Simulation summary

anti-La2O3-type Mg3N2, +3% biaxial strain in the (11-20) plane by optB88-vdW => reciprocal of the direction-averaged inverse hole effective mass 0.348 m_e
monoclinic Al1 In2 N3 (Cm, monoclinic) by PBEsol => reciprocal of the direction-averaged inverse hole effective mass 0.242 m_e
monoclinic Co2 Fe5 (C2/m, monoclinic), +3% uniaxial strain along [010], other dimensions held by PBEsol => magnetization M 2.3 μ_B/atom
rhombohedral Hg2 S5 Se2 Zn5 (R3m, rhombohedral) by Stillinger-Weber (force field) => cell volume per atom 22 Å^3/atom
rhombohedral Co3 Ge2 S2 (R-3m, rhombohedral), +4.5% shear strain between [0001] and [1-100] by PBEsol => mean distance to the closest neighbouring atom 2.234 angstrom, minimum first-shell distance around Co 2.117 angstrom, longest Co bond length in the first coordination shell 2.143 angstrom
Pu2C3-type Y2C3, at 4 GPa by vdW-DF3-opt1 => calculated bandgap 0.0 eV; vs measured: Y2C3 (I-43d) at ambient pressure: band gap 0 eV (a metal, no gap)
C8H10FNO (P-1) by HSE06+D3 => density 1.415 g/cm³, mean distance to the closest neighbouring atom 1.138 angstrom, length of lattice vector a 5.412 angstrom, unit-cell parameter b 8.097 angstrom, cell length c 8.906 angstrom, average distance from the F site to its 2 nearest neighbors 1.460 angstrom
monoclinic Br2 O1 S1 (P2_1/m, monoclinic) by r2SCAN+D4 (remark: doubtful: it includes the strain energy of another functional's geometry) => formation energy from the elements -0.6 eV atom⁻¹
cubic Co1 Ir1 Mg1 Zr1 (P-43m, cubic) by PBEsol => formation energy from the elements -0.4 eV atom⁻¹
monoclinic Cr1 Cu4 Se1 Te3 (Cm, monoclinic) by MACE-MPA-0 (machine-learned potential) => G_VRH 21.87 GPa, Young's modulus (Voigt–Reuss–Hill average) 57.14 GPa, isotropic Poisson ratio (VRH) 0.306, polycrystalline longitudinal sound velocity 3.564 km s⁻¹, transverse sound velocity v_t of the polycrystalline aggregate 1.884 km s⁻¹, Θ_D (elastic) 220.5 K
cubic Ag2 Al1 Cl6 Na1 (Fm-3m, cubic) by HSE06+BSE => lowest direct exciton binding energy 0.821 eV
cubic Sc4 Sn1 Te3 (Pm-3m, cubic) by MACE-MPA-0 (machine-learned potential) => cell volume per atom 26 Å^3/atom
rhombohedral Mg1 Pt4 Zn1 Zr2 (R3m, rhombohedral), R3m order with 25% unlike pairs by HSEsol => density of states within about 0.4 eV of the Fermi energy 0.392 states/eV per atom
cubic Ca1 Lu2 O4 (Fd-3m, cubic) by MS1 => formation energy from the elements -3.5 eV atom⁻¹
tetragonal C2 Fe2 Sm1 (I4/mmm, tetragonal) by optPBE-vdW => cell volume per atom 12 Å^3/atom
monoclinic Al1 Cs1 Se3 (Cc, monoclinic) by PET-OMAD-S (machine-learned potential) => formation energy from the elements -0.9 eV atom⁻¹
trigonal Ca1 O6 Se1 Zr1 (P312, trigonal), on the lattice of CaZrTeO6 by BEEF-vdW => G_VRH 38.53 GPa, Young's modulus (Voigt–Reuss–Hill average) 97.80 GPa, elastic constant C11 183.5 GPa, elastic constant C12 83.74 GPa, elastic constant C13 22.64 GPa
PbS (Cmcm), at 8 GPa by mBEEF => threshold energy for strong absorption (10 per micrometer) 1.877 eV, R(589 nm) 47.35 %, 589 nm refractive index 5.195, 589 nm extinction coefficient 1.044, 193 nm refractive index 1.205, 193 nm extinction coefficient 2.152; vs measured: PbS (Fm-3m) at ambient pressure: refractive index 3.88 (at 413.3 nm)
monoclinic Be1 Pb3 S1 Se3 (Cm, monoclinic) by SG4 => formation energy from the elements -0.4 eV atom⁻¹
trigonal S1 Se4 Te5 Zr5 (P3m1, trigonal) by N12 => density of states within about 0.4 eV of the Fermi energy 0.317 states/eV per atom
Ni2Mo (P63/mmc) by EAM (force field) => bulk modulus 157 GPa
tetragonal Co1 Ni2 Zn1 (P4/mmm, tetragonal) by PBEsol+DMFT => maximum dynamically screened moment of a d shell in the paramagnetic state 1.268 Bohr magnetons, largest instantaneous d-shell magnetic moment 1.683 Bohr magnetons, quasi-particle mass in units of the bare band mass 3.311
triclinic F6 Ge1 Mn1 (P-1, triclinic) by r2SCAN => cell volume per atom 13 Å^3/atom
tetragonal Mn1 Te1 (P4/nmm, tetragonal), on the lattice of CoTe by rev-vdW-DF2 => magnetization M 0.8 μ_B/atom